Hf₃Si₄C₇ in #160 | MACE-MPA-0 (machine-learned potential) (remark: without LO-TO splitting) | top zone-centre optical mode: 771 cm⁻¹
TaGaO₄ in #216 | DFT-r2SCAN (remark: without LO-TO splitting) | top zone-centre optical mode: 1058 cm⁻¹
LiScTe2 in P-3m1 | PET-OMAD-S (machine-learned potential) | elastic stiffness c44: 26.79 GPa | ν_VRH: 0.186 | longitudinal sound velocity vl (polycrystalline): 3.648 km/s | transverse acoustic velocity vT in polycrystalline form: 2.266 km/s | θD^el: 255.5 K
BiSnCu in #186, at 4 GPa | DFT-HSE06 (remark: doubtful: it relaxed to a cell whose proportions differ from the given one's by over 8%) | computed band gap: 0.00 eV
PbSr₃S₄ in #47 | r2SCAN0 | computed band gap: 3.87 eV
CsKAuP in P21/m, at 2 GPa | PET-OMAD-S+D3(BJ) (machine-learned potential) | V/N: 26.2 Å3/atom
RhAsSe in #198, +0.75% biaxial strain in the (111) plane | DFT-r2SCAN | low-frequency dielectric constant: 22.7
Ga4N3Sb in P3m1 | DFT-HSE06 | computed band gap: 0.00 eV
CdCa₂O₃ in #71 | DFT-r2SCAN | formation energy from the elements: -2.30 eV atom⁻¹
BiInO3 in Pna21, +0.5% biaxial strain in the (010) plane | DFT-HSE06 | V/N: 14.3 Å3/atom [observed: unstrained BiInO3 (Pna21): volume = 13.99 Å³/atom (diffraction)]
ordered Ga₀.₅Al₀.₅N in #166, +1.6% uniaxial strain along [11-20] | DFT-HSE06 | computed Eg (direct): 4.045 eV
SnTaTi₂ in #225 | LAK | computed band gap: 0.00 eV
Al₃Ru₄W in #139 | DFT-HSE06 | bulk modulus K: 261 GPa
HgBe4Se4Te in Imm2 | vdW-DF3-opt2 | computed Eg (direct): 1.302 eV
AlZr₂Hf in #139 | optB88-vdW | V/N: 21.1 Å3/atom
ZrScN₂ in #123 | optB88-vdW | V/N: 11.8 Å3/atom
Al₅Mg in #1 | MS-B86bl | average DOS within approximately ±0.2 eV of the Fermi level: 0.397 states/eV per atom
WAs2 in C2/m, -0.5% biaxial strain in the (001) plane | DFT-r2SCAN (remark: without LO-TO splitting) | top zone-centre optical mode: 298 cm⁻¹
AlAu₆Mo in #123 | DFT-PBEsol (remark: not the ground state) | V/N: 16.7 Å3/atom
La2CSe in P63/mmc | DFT-r2SCAN (remark: doubtful: the gap is so narrow that the bands may be inverted) | electron effective mass: 0.24 m0
ordered MgInI₀.₅Br₁.₅Cl in #69 | DFT-r2SCAN (remark: doubtful: the cell and its end members may not have kept one structure) | MgInBr₂Cl–MgInI₂Cl mixing energy (P4/mmm endmembers as reference): 7.420 meV/atom
ordered BiSBr₀.₅I₀.₂₅Cl₀.₂₅ in #42 | rVV10 (remark: doubtful: it relaxed to a cell whose proportions differ from the given one's by over 8%) | hole effective mass (harmonic mean over directions): 0.723 m0 | highest phonon frequency at q = 0 for the cell used in the calculation: 264.7 cm⁻¹ | Bi₂S₂BrI–Bi₂S₂BrCl mixing energy (Pmm2 endmembers as reference): 6.803 meV/atom
NaCl-type HfC | MS2 | average DOS within approximately ±0.2 eV of the Fermi level: 0.130 states/eV per atom
Ca₃BN₃ in #123 | DFT-PBEsol | formation energy from the elements: -1.16 eV atom⁻¹